Computed values

Formula  Space group  System  Functional  Remark  Result  experiment
orthorhombic Pr2NiO4  Cmce  -  r2SCAN+U  4f moments left out  net moment 0.00 μB/atom  -
(11-1)-oriented Pd2GeSi surface  P2_1/m  -  r2SCAN  -  surface energy 1.16 J/m2  -
(001)-oriented Mn2FeRh2Pd2Pb surface  Pmmn  -  r2SCAN  -  surface energy 0.73 J/m2  -
LiFe5As4  C2/m  -  r2SCAN  -  shear modulus 47 GPa; Young's modulus 121 GPa  -
TiCr2  I4/mmm  -  r2SCAN  -  largest atomic moment 2.31 μB; magnetisation 0.00 T; size of the spin polarisation at Fermi level 0.00 %; lead of parallel spins over the best other order -161 meV per magnetic atom  -
NaLi2Sb  Fm-3m  start: r²SCAN  G0W0 from r2SCAN  -  least direct gap by G0W0 from r2SCAN 2.94 eV; excess of the least direct gap over the band gap by G0W0 from r2SCAN 1.14 eV  -
LiAl5S8  F-43m  non-spin-polarized  r2SCAN+rVV10  -  energy of formation -1.33 eV/atom  -
La2CoTiO6  P2_1/c  -  r2SCAN+U  -  largest atomic moment 2.61 μB; magnetisation 0.00 T; lead of parallel spins over the best other order -4 meV per magnetic atom  ordered moment = 2.88 μB (for Co, 1.5 K, neutron powder diffraction)
GaAl6Sb7  I-4m2  -  r2SCAN+rVV10  -  density 4.42 g/cm³; energy above competing phases 1 meV/atom; cohesive energy 3.45 eV/atom  -
ScGaO3  R-3  -  r2SCAN  -  energy of formation -2.92 eV/atom  -
Lu2YO3(OH)Se  R-3m  -  optB86b-vdW  -  calculated least direct gap 1.81 eV  -
Cu2VO4  I41/amd  -  r2SCAN  -  bulk modulus 87 GPa  -
KTi6Ru6Al2Bi2  P-4m2  -  r2SCAN  -  net moment 0.00 μB/atom  -
SrLaAlTiO6  P4mm  -  HSE06  -  calculated least direct gap 3.56 eV; calculated band gap with spin-orbit coupling 3.24 eV  -
Ge2Se3  Cmc2_1  -  r2SCAN+rVV10  -  shear modulus 12 GPa; Young's modulus 31 GPa  Ge2Se3 (amorphous): shear modulus = 8.86 GPa (glass, listed for glass transition range)
La2Co  Pnma  -  r2SCAN  -  volume 26.5 Å³/atom  -